Calculated properties

orthorhombic magnesium orthogermanate in Imma (+2% [001] uniaxial strain, lateral dimensions fixed) was studied in r²SCAN+D3(BJ), where its calculated E_g (direct) equals 3.788 eV. In the lab, Mg2GeO4 (spinel, Fd-3m) shows an optical gap of 5.1 eV (film, spectroscopic ellipsometry).

Within r2SCAN meta-GGA, Ba4AsI5 in C2/m is found to have a calculated E_g (direct) of 1.962 eV.

monoclinic AcSr₂NaTe₂Se₂ in P2/m (+3% [010] uniaxial strain, lateral dimensions fixed) was studied in DD-r²SCANH, where its calculated E_g (direct) equals 2.741 eV.

ZnAlAsSe in R3m (-1.5% biaxial strain in the (0001) plane, other dimensions held) was studied in r2SCAN meta-GGA, where its calculated E_g (direct) equals 2.100 eV.

half-Heusler TiPtGe in F-43m was studied in M11, where its calculated E_g (direct) equals 7.234 eV.

cubic yttrium platinum antimonide in F4̄3m was studied in HSE06 hybrid DFT, where its calculated E_g (direct) equals 1.041 eV. When it is measured, the band gap is 0.16 eV (high-temperature resistivity).

Within HSE06 hybrid DFT, rhombohedral AlBN₂ in R3m (uniaxial strain ∥ [0001]: +1.6%) is found to have a calculated E_g (direct) of 5.351 eV.

Within GW (G₀W₀@PBEsol), AgHS in Aem2 (+1.5% biaxial strain in the (100) plane) is found to have a calculated E_g (direct) of 3.759 eV.

tetragonal Al₃NAs₂ in I4̄m2 (uniaxial strain ∥ [110]: +1.5%) was studied in M06-SX, where its calculated E_g (direct) equals 1.246 eV.

orthorhombic strontium zinc oxide in Pnma (at a pressure of 12 GPa) was studied in rMS-RPBEl, where its calculated E_g (direct) equals 2.482 eV. Experimentally, SrZnO2 (Pnma) has a band gap of 3.95 eV (nanostructure, optical absorption edge).

trigonal ZrLuSbO₆ in P312 was studied in HSE06 hybrid DFT, where its calculated E_g (direct) equals 4.900 eV.

tetragonal zirconium germanate in I4₁/a was studied in GGA-PBEsol, where its calculated E_g (direct) equals 4.021 eV.

triclinic VKOBr₃Cl in P1 was studied in GGA-PBEsol, where its calculated E_g (direct) equals 0.863 eV.

tetragonal Na₂Mg₂SbBi in P4mm was studied in HSE06 hybrid DFT, where its calculated E_g (direct) equals 1.230 eV and its harmonic mean of the directional hole effective masses equals 0.353 m₀.

Within HSE06 hybrid DFT, tetragonal Y₂LaO₄I in P4/mmm is found to have a calculated E_g (direct) of 3.407 eV, an elastic constant C11 of 175.8 GPa, an elastic constant C12 of 57.57 GPa, an elastic constant C13 of 18.19 GPa, an elastic constant C33 of 73.84 GPa and an elastic constant C44 of -2.44 GPa.

orthorhombic GeAsSe in Pnna (uniaxial strain ∥ [010]: +1.5%) was studied in RS-DDH, where its calculated E_g (direct) equals 2.223 eV.